compound; symmetry; case; expt.; method; remark; result
BaInBO3F2; P-62c, no. 190; -; -; PBEsol0; -; calculated Eg 6.2 eV
Y2CoTiO6; Fm-3m, no. 225; -; -; r2SCAN; -; "density of states at the Fermi energy 0.235 states/eV per atom; spin polarisation near the Fermi level 84.60 %; largest local magnetic moment (spin contribution) 0.804 μB"
FeBi2Se4; -; 2D sheet, +6% biaxial strain in its plane; -; LDA; -; "density of states N(E) averaged over approximately EF ± 0.2 eV 0.935 states/eV per atom; spin polarisation near the Fermi level -76.36 %; largest local magnetic moment (spin contribution) 3.193 μB; E(ε) − E(0) 47.08 meV atom⁻¹; mean in-plane stress (σxx + σyy)/2 (negative in compression) 5.805 N/m"
AgTlTe; Pnma, no. 62; +0.8% biaxial strain in the (001) plane; -; PBE; doubtful; hole effective mass (harmonic mean over directions) 0.603 m0
zinc-blende InP; F-43m; +1% biaxial strain in the (001) plane; unstrained InP (F-43m): band gap 1.34 eV (298 K); RPBE; -; calculated Eg 0.7 eV
LaScO3; R3c, no. 161; -; -; PBEsol; -; hole effective mass (harmonic mean over directions) 1.066 m0
β-K2Hg3Ge2S8; -; -; volume 25.76 Å³/atom (293 K, diffraction); PET-MAD-S 1.6 (machine-learned potential); -; cell volume per atom 27 Å³ per atom
Al2InGaO6; P-6m2; -; -; PBEsol; -; E_f -2.1 eV/atom
BaCaTi2O6; Imm2, no. 44; -3% uniaxial strain along [100]; -; PBE; -; "E(ε) − E(0) 8.310 meV atom⁻¹; σ (uniaxial, tension positive) -7.023 GPa"
CaAgGe; P-62m, no. 189; +1% biaxial strain in the (0001) plane; -; PBEsol; -; "density of states N(E) averaged over approximately EF ± 0.2 eV 0.543 states/eV per atom; E(ε) − E(0) 1.276 meV atom⁻¹; average in-plane normal stress (+ tensile, − compressive) 1.033 GPa"
BaSrW2O8; I-4; -; -; PBEsol; -; E_f -2.7 eV/atom
PtSe2; -; sheet; -; HSE06; -; electron affinity (EA) 4.2 eV
Ti3Pt3Ge2Si; P3m1, no. 156; -0.5% biaxial strain in the (0001) plane; -; PBE+SOC; -; calculated Eg 0.6 eV
Mg2TlAl; F-43m, no. 216; -; -; PBE; without LO-TO splitting; highest Γ-point phonon frequency 196 cm^-1
K2AgCrF6; Fm-3m, no. 225; -; -; PBEsol; -; magnetic moment per atom 0.3 μB per atom
orthorhombic tridymite (SiO2); C2221; +2.4% biaxial strain in the (001) plane, other dimensions held; -; non-SCC DFTB (tight binding); -; "E(ε) − E(0) 3.884 meV atom⁻¹; average in-plane normal stress (+ tensile, − compressive) 1.882 GPa"